compound	space group	system	experiment	method	remark	result
BaSrAu₄	-	film with its surfaces parallel to the (100) planes, ~7 Å slab cut parallel to the {11-20} planes of the hexagonal parent structure	-	GGA-PBEsol	-	density of states N(E) averaged over approximately EF ± 0.2 eV 0.280 states/eV per atom
hexagonal lithium peroxide	-	-	optical gap 3.0 eV (powder, 295 K, UV/Vis diffuse reflectance)	SCAN+rVV10	-	theoretical widest gap in the density of states around EF 2.697 eV; theoretical highest occupied to lowest unoccupied eigenvalue gap 2.697 eV
TiWRu₃Co₃	P4̄m2, #115	-	-	r²SCAN	-	theoretical band-gap energy 0.00 eV
magnesium orthogermanate	Pbam, #55	-	Mg2GeO4 (spinel, Fd-3m): optical gap 5.1 eV (film, spectroscopic ellipsometry)	HISS	-	theoretical lowest direct bandgap 6.542 eV; hole conductivity effective mass (directional harmonic mean) 1.656 m_0
Ba₂Pt₄InSn	P3̄m1, #164	(101̄0) surface plane, film thickness 12.0 Å	-	r²SCAN	-	density of states N(E) averaged over approximately EF ± 0.2 eV 0.526 states/eV per atom
KTe₃O₆F	R3̄, #148	neutral V_K, 44 atoms per supercell	-	DFT-LDA	doubtful	total spin magnetic moment of the cell 0.042 Bohr magnetons; highest spin magnetic moment among all atomic sites 0.002 Bohr magnetons
Sr₃Al₂MoO₉	P3̄m1, #164	neutral V_Sr (site 2 of 2), 45-atom supercell, elemental reference states	-	DFT-LDA	doubtful: it includes the strain energy of another functional's geometry	ΔEf 9.37 eV
Sr3Nb2O7	I4/mmm	neutral O vacancy (site 1 of 3), 24-atom cell, from the pure elements	-	r2SCAN+D3(BJ)-ATM	-	ΔEf 6.99 eV
YPtPdIn	F4̄3m, #216	(110) surface plane, film thickness 11.8 Å	-	r2SCAN+SOC	-	density of states N(E) averaged over approximately EF ± 0.2 eV 0.519 states/eV per atom
RhCuSe₄	P2/m, #10	(100) surface plane, film thickness 14.4 Å	-	r²SCAN	-	work function Φ 5.96 eV
Y₃Rh₂AuZn₃	P31m, #157	neutral V_Zn, 27-atom supercell, elemental reference states	-	r²SCAN	-	ΔEf 1.38 eV
Y₆P₅As	C2/m, #12	(010) surface plane, film thickness 6.0 Å	-	r²SCAN	-	density of states N(E) averaged over approximately EF ± 0.2 eV 0.338 states/eV per atom
Ni₃Cu₂Ga	Cmmm, #65	neutral V_Ni (next to 6 Cu, 2 Ga and 4 Ni), 36 atoms per supercell	-	HSE	-	density of states N(E) averaged over approximately EF ± 0.4 eV 0.327 states/eV per atom
MnFe₃Al₄	P4/mmm, #123	Ni_Fe (site 2 of 2), on 1 of 12 sublattice sites	-	BEEF-vdW	doubtful: it includes the strain energy of another functional's geometry	substitution energy E_sub -0.76 eV
Ca₃Au₆Si₅Ge	Fmm2, #42	-	-	r²SCAN	-	density of states N(E) averaged over approximately EF ± 0.4 eV 0.270 states/eV per atom
delafossite ScCuO₂	R3̄m, #166	(112̄0) surface plane, film thickness 9.6 Å	-	DFT-LDA	doubtful: it includes the strain energy of another functional's geometry	surface energy per unit area 1.34 J m-2
Fe₄Si₅Ge₃	C2, #5	-	-	AM05	doubtful: the gap is so narrow that the bands may be crossed or inverted	theoretical band-gap energy 0.11 eV
BeHgGeSe₄	I4̄, #82	Al_Ge, on 1 of 5 sublattice sites	-	PET-OMat-S (machine-learned potential)	-	substitution energy E_sub -0.98 eV
AgBSe₂	-	film with its surfaces parallel to the (110) planes, about 8 Å thick, orientation given in the ordered crystal's axes, with tellurium in place of the outermost selenium	-	HSE	-	theoretical band-gap energy 2.09 eV
Mg₄YCu₂	R3̄m, #166	-	-	SevenNet-0 (machine-learned potential)	doubtful: it relaxed to a cell whose proportions differ from the given one's by over 8%	bulk elastic modulus 56 GPa
VPt₃S₃Se₅	Cm, #8	-	-	r2SCAN+D3(BJ)	-	density of states N(E) averaged over approximately EF ± 0.4 eV 0.278 states/eV per atom; spin polarisation of the electronic states near the Fermi level 52.69 %; highest spin magnetic moment among all atomic sites 1.402 Bohr magnetons
Mg2Sc2Ag3	R-3m	-	-	GGA-PBEsol	-	frequency of the lowest Γ-point optical mode (negative values denote imaginary frequencies) 65.43 cm^-1
MgZn3S3Se	P3m1	(11-20) surface, 5.8 Å film	-	HSE	-	theoretical lowest direct bandgap 3.618 eV
La₂Cu₄GeSbP₂	I2₁2₁2₁, #24	-	-	vdW-DF3-opt2	-	theoretical band-gap energy 0.00 eV